Simulation summary

Q: What does PET-OMat-S (machine-learned potential) give for the tantalum molybdenum ruthenium silicide TaMoRu2Si2 (Pmm2) (2 + 2 superlattice)?
A: The V/N is 15 A^3/atom.

Task: estimate the DFT-r2SCAN result for intermetallic Zr4In2AlGa (Cmmm) (1 + 1 superlattice).
Answer: V/N 21 A^3/atom

Task: estimate the DFT-r2SCAN result for HgIn4SeTe2 (P2/m).
Answer: V/N 28 A^3/atom

Q: What does SevenNet-0 (machine-learned potential) give for intermetallic CrFeIr6 (Pmma) (2 + 2 superlattice) (remark: not the ground state)?
A: The V/N is 14 A^3/atom.

Task: estimate the DFT-r2SCAN result for Sc4Te2SeS (R3m) (1 + 1 superlattice).
Answer: V/N 22 A^3/atom

Q: What does DFT-r2SCAN give for intermetallic LaYPt4Ga4 (P4mm) (1 + 1 superlattice)?
A: The V/N is 19 A^3/atom.

Q: What does DFT-r2SCAN give for GaPdNiSrSi (P4/nmm) (1 + 1 superlattice)?
A: The V/N is 18 A^3/atom.

Task: estimate the SevenNet-0 (machine-learned potential) result for ScInAl2Sb4 (P3m1) (2 + 2 superlattice).
Answer: V/N 30 A^3/atom

Task: estimate the SevenNet-0 (machine-learned potential) result for Pt10CdIn (Cmmm) (2 + 2 superlattice).
Answer: V/N 16 A^3/atom

Task: estimate the DFT-r2SCAN result for intermetallic Hf2MnNi2 (Immm).
Answer: V/N 16 A^3/atom

Q: What does DFT-PBEsol give for chalcopyrite SnMgSb2?
A: The V/N is 34 A^3/atom.

Task: estimate the PET-OMat-S (machine-learned potential) result for intermetallic Nb2Ru4TiAl (P4/mmm) (2 + 2 superlattice).
Answer: V/N 15 A^3/atom

Task: estimate the DFT-r2SCAN result for intermetallic V3Mo3RhGa (R-3) (2 + 2 superlattice).
Answer: V/N 14 A^3/atom

Task: estimate the DFT-HSE06 result for the strontium vanadium oxide Sr2VO3 (P-3m1) (remark: not the ground state).
Answer: V/N 14 A^3/atom

Task: estimate the DFT-r2SCAN result for intermetallic TaTiNbMo3 (P2/m) (1 + 1 superlattice).
Answer: V/N 16 A^3/atom

Task: estimate the DFT-PBEsol result for intermetallic Cu5In (P-62m).
Answer: V/N 13 A^3/atom

Task: estimate the DFT-HSE06 result for Zn2Mg2SSe3 (Fmm2) (1 + 1 superlattice).
Answer: V/N 24 A^3/atom

Task: estimate the DFT-r2SCAN result for the hafnium indium gallium carbide Hf4InGaC2 (R-3m) (2 + 2 superlattice).
Answer: V/N 17 A^3/atom

Task: estimate the DFT-r2SCAN result for the tin selenide Sn3Se (Pmm2).
Answer: V/N 28 A^3/atom

Q: What does DFT-PBEsol give for intermetallic PdAg4 (Immm)?
A: The V/N is 16 A^3/atom.

Task: estimate the PET-MAD-S 1.6 (machine-learned potential) result for Au2In3 (P-3m1).
Answer: V/N 23 A^3/atom

Task: estimate the DFT-r2SCAN result for BaCaAg4Ge4 (P4/nmm) (2 + 2 superlattice).
Answer: V/N 22 A^3/atom

Task: estimate the DFT-PBEsol result for TaNb2SiGe (Cmmm) (2 + 2 superlattice).
Answer: V/N 16 A^3/atom

Task: estimate the PET-MAD-S 1.6+D3(BJ) (machine-learned potential) result for MgSrPF (P4/nmm).
Answer: V/N 19 A^3/atom

Task: estimate the DFT-PBEsol result for the manganese nickel nitride MnNiN (P2/m) (1 + 1 superlattice).
Answer: V/N 9 A^3/atom

Task: estimate the DFT-r2SCAN result for AuAgSr2Ba2O4F2 (Cm) (2 + 2 superlattice).
Answer: V/N 21 A^3/atom

Task: estimate the DFT-r2SCAN result for cubic NbSrO3.
Answer: V/N 13 A^3/atom
Experimentally, NbSrO3 (Pnma) has a volume of 13.07 Å³/atom (diffraction).

Q: What does MACE-MPA-0+D3(BJ) (machine-learned potential) give for CsTlNiSe2 (Imm2)?
A: The V/N is 28 A^3/atom.

Task: estimate the DFT-r2SCAN result for CrVMoTaC2 (Pm) (2 + 2 superlattice).
Answer: V/N 12 A^3/atom

Task: estimate the PET-MAD-S 1.6 (machine-learned potential) result for the barium silver iridium sulfide Ba2AgIrS4 (C2/m) (1 + 1 superlattice).
Answer: V/N 26 A^3/atom

Task: estimate the LAK result for intermetallic Hf4MnFeIr2 (P4/mmm) (1 + 1 superlattice).
Answer: V/N 17 A^3/atom

Q: What does PET-OMAD-S (machine-learned potential) give for ZnMgC2N4 (R-3m) (2 + 2 superlattice)?
A: The V/N is 11 A^3/atom.